Computed values

We ran r2SCAN on ScAu2 [I4/mmm, #139] and found that its electrical resistivity of a square nanowire 8 nm wide at room temperature (r2SCAN) is 23.6 μΩ-cm.

We ran r2SCAN on YAlGeTe [P-3m1, #164] and found that its resistivity ρ at 300 K is 134 μΩ-cm.

When NaTaTe2 [P31m, #157] is calculated with r²SCAN+rVV10, the energy cost of the most favourable interchange of two atoms of different species is 3.56 eV.

When ThAuH [Cmcm, #63] is calculated with r2SCAN, the magnetization M is 0.0 Bohr magnetons per atom.

We ran HSE06 on NaBiO3 [R-3c, #167] and found that its calculated band gap Eg is 2.5 eV. Experiment gives NaBiO3 (R-3) a band gap of 2.6 eV.

We ran r2SCAN on KPd4Se2Br4 [P-42m] and found that its magnetization M is 0.0 Bohr magnetons per atom.

When the (11-3) surface of Ca3WO6 [P21/c] is calculated with r2SCAN, the specific surface energy is 1.2 J/m^2.

We ran r2SCAN on LuScPd [I4_122, #98] and found that its cell volume per atom is 21 Å³/atom.

When Ta4SbS [Pmma] is calculated with r2SCAN, the shear modulus of elasticity is 25 GPa and the Young's modulus is 64 GPa.

When MoSi14PN32 [P1, #1] is calculated with r2SCAN, the bulk modulus is 339 GPa.

When Sr2SeS [R-3m, #166] is calculated with evGW0 from r²SCAN, the evGW0 direct band gap is 4.90 eV.

We ran r2SCAN on NdCoOsSi2 [I-4m2, #119] and found that its bulk modulus is 150 GPa.

When the (01-12) surface plane of rhombohedral Hg is calculated with r²SCAN+rVV10, the workfunction is 4.3 eV. Experimentally, Hg (solid, R-3m) has a work function of 4.49 eV.

When neutral V_In in Ca3IrIn5 [P-62m, #189] (at the In-rich extreme) is calculated with r2SCAN, the formation enthalpy is 1.1 eV.

We ran r2SCAN on La4Ni13 [R-3m, #166] and found that its cell volume per atom is 16 Å³/atom.

We ran r²SCAN+rVV10 on the (10-11) surface plane of Mg2Al2Si6C7O3 [P-3m1, #164] and found that its specific surface energy is 3.2 J/m^2.

We ran the study of adsorption in BEEF-vdW (on RPBE's structures) on the (011) surface plane of orthorhombic PtSi [Pnma, #62] (slab: large) and found that its standard deviation of the oxygen adsorption energy over the BEEF-vdW ensemble is 0.28 eV, its σ(E_ads) of CO from the BEEF-vdW ensemble is 0.15 eV and its BEEF-vdW ensemble uncertainty in the adsorption energy difference between O and CO is 0.33 eV.

We ran PBEsol on Y3BiTi4O14 [C2/c, #15] and found that its mass per unit volume is 5.73 g/cm³ and its signed distance to the hull of all other phases (positive above) is 24 meV atom⁻¹.

When Co7Ge4 [P6_3/mmc, #194] is calculated with r2SCAN, the highest magnetic moment on any atom is 2.00 μB, the saturation magnetization is 0.56 T, the Fermi-level spin polarization magnitude is 3 % and the energy advantage of parallel spin alignment over the best alternative arrangement is 13 meV per magnetic atom.

When MgAu2GeS4 [I-42m, #121] is calculated with r2SCAN, the cell volume per atom is 22 Å³/atom.

We ran r2SCAN on sigma-phase W2Os and found that its ΔEf is 0.0 eV/atom.

We ran r2SCAN on the (01-12) surface plane of Ni4ZnGa6Ge2 [R-3m, #166] (alternative termination, non-spin-polarized) and found that its specific surface energy is 1.0 J/m^2.

We ran r²SCAN+rVV10 on Rb4SeS5 [Pmc2_1, #26] and found that its cell volume per atom is 30 Å³/atom.

We ran r²SCAN+U on CuMn2AlO6 [Ibca, #73] and found that its calculated band gap Eg is 0.5 eV.